formula; symmetry; system; experimental value; functional; remark; result
In2SnTe; I-42d; -; -; r²SCAN+rVV10; -; "density 5.49 g/cm³; energy above competing phases 19 meV/atom; cohesive energy 2.99 eV/atom"
orthorhombic CrVO4; Cmcm; -; -; harmonic phonons in HSE06 (as a correction to r²SCAN's, with PBEsol+U's Born charges); -; "mean phonon frequency by HSE06 440 cm⁻¹; zero-point energy by HSE06 81.8 meV per atom; lowest phonon among the waves that double the cell (negative if imaginary) by HSE06 99 cm⁻¹; top of the phonon spectrum by HSE06 1051 cm⁻¹; root-mean-square displacement of O along one axis at 0 K by HSE06 0.0548 Å; mean force constant of O by HSE06 275 N/m"
NiInSb; F-43m; -; -; LDA; -; volume 19.1 Å³ per atom
CsZn4As3; P4/mmm; -; volume 23.08 Å³/atom (200 K, diffraction); r²SCAN+rVV10; -; volume 22.7 Å³ per atom
CaMg6MnO8; P4/mmm; -; -; r²SCAN+U; -; bulk modulus 154 GPa
Sm2PdGa3; Cm; -; -; r²SCAN; -; bulk modulus 85 GPa
CrO(PO4); P4/n; -; -; r²SCAN+DMFT at 600 K with no U on the anions, paramagnetic, at long wavelengths; -; long-wave refractive index by DMFT 2.29
La3Mg7Tl4; Immm; -; -; r²SCAN; -; "shear modulus 27 GPa; Young's modulus 68 GPa"
Sc4Cr2O9; P-3c1; -; -; r²SCAN+U; -; volume 11.0 Å³ per atom
NiPtF6; R-3; -; -; r²SCAN; -; calculated band gap 2.18 eV
ZrTi3N4; Pm-3m; -; -; r²SCAN; -; formation energy -1.87 eV per atom
Na2Pd3Sn5; Pnma; -; -; r²SCAN; -; "shear modulus 22 GPa; Young's modulus 59 GPa"
Ni2Ga3; P-3m1; -; -; r²SCAN; -; bulk modulus 144 GPa
Cs2MnFe(CN)6; Fm-3m; -; -; r²SCAN; -; "density 3.07 g/cm³; energy above competing phases -1 meV/atom; cohesive energy 5.51 eV/atom"
NaBiO2; C2/c; -; -; HSE06; -; "birefringence at 248 nm on HSE06's bands 0.675; refractive index at 248 nm on HSE06's bands 2.51"
Sb2Te2S; R-3m; -; -; r²SCAN+rVV10; -; volume 30.0 Å³ per atom
Sc3OsC4; Immm; -; -; r²SCAN; -; formation energy -0.55 eV per atom
Cu2ZnSiTe2S2; C2; -; -; Boltzmann equation in r²SCAN+rVV10; -; "share of the lattice thermal conductivity that is tunnelling between modes at 300 K by the Boltzmann equation in r2SCAN 1.21 %; ratio of the best direction's lattice thermal conductivity to the worst's at 300 K by the Boltzmann equation in r2SCAN 1.08; lattice thermal conductivity in its worst direction at 300 K by the Boltzmann equation in r2SCAN 5.88 W/(m K); mean width of the phonons, as a share of their frequency, at 300 K by the Boltzmann equation in r2SCAN 2.10 %; mean lattice thermal conductivity at 300 K by the Boltzmann equation in r2SCAN 6.14 W/(m K)"
TaCoSi; Pnma; -; -; r²SCAN; -; "density 11.38 g/cm³; energy above competing phases -119 meV/atom; cohesive energy 6.46 eV/atom; states at Fermi level 0.22 per eV per atom"
Ni21Ga2B6; Fm-3m; -; -; r²SCAN; -; "density 8.56 g/cm³; energy above competing phases -10 meV/atom; cohesive energy 5.11 eV/atom; states at Fermi level 0.53 per eV per atom"
Lu2MoO6(110); C2/c; -; -; r²SCAN; -; ionization energy 7.90 eV
orthorhombic perovskite YInO3; -; -; -; HSE06; -; calculated least direct gap 4.34 eV
PtRhTe3; R-3m; -; -; r²SCAN+D4; -; volume 23.8 Å³ per atom
α-SrTa2O6; -; -; -; G0W0 from r²SCAN (with r²SCAN's spin-orbit coupling added); -; "calculated least direct gap by G0W0 with spin-orbit coupling 5.27 eV; calculated excess of the least direct gap over the band gap by G0W0 with spin-orbit coupling 0.00 eV"
Ni2GaS3(13-1); Cc; spin-unpolarized; -; PBEsol; -; surface energy 0.56 J/m²
Sr3CaO4; Pm-3m; -; -; r²SCAN; without LO-TO splitting; highest zone-center phonon 348 cm⁻¹
La3Pd4Zn7; C2/m; -; -; r²SCAN, for the best-conducting or the mean polarisation; -; energy of the lowest plasmon for the best-conducting or the mean polarisation 12.28 eV
Mg2SeS; P-4m2; -; -; Kwant, on bands from HSE06 with spin-orbit coupling; or less; peak forward tunnelling current -6 log₁₀ of A/cm²
BaHgS2(010); Pmc21; -; -; r²SCAN; -; surface energy 0.48 J/m²
Sr2MnSbO6; I4/m; -; -; r²SCAN+U; -; magnetic moment 0.40 μB per atom
InGaSe3; P61; -; -; G0W0 from r²SCAN; -; "electrons' onset of fast impact ionisation by G0W0 5.77 eV; calculated band gap by G0W0, as the ionisation rates use it 2.61 eV; holes' onset of fast impact ionisation by G0W0 3.8 eV; lifetime of electrons 15 eV above the conduction bottom by G0W0 0.58 fs"
TbSnO3Cl; C2/m; -; -; r²SCANh, of the electrons alone, at long wavelengths; -; "birefringence 0.039; refractive index 1.873"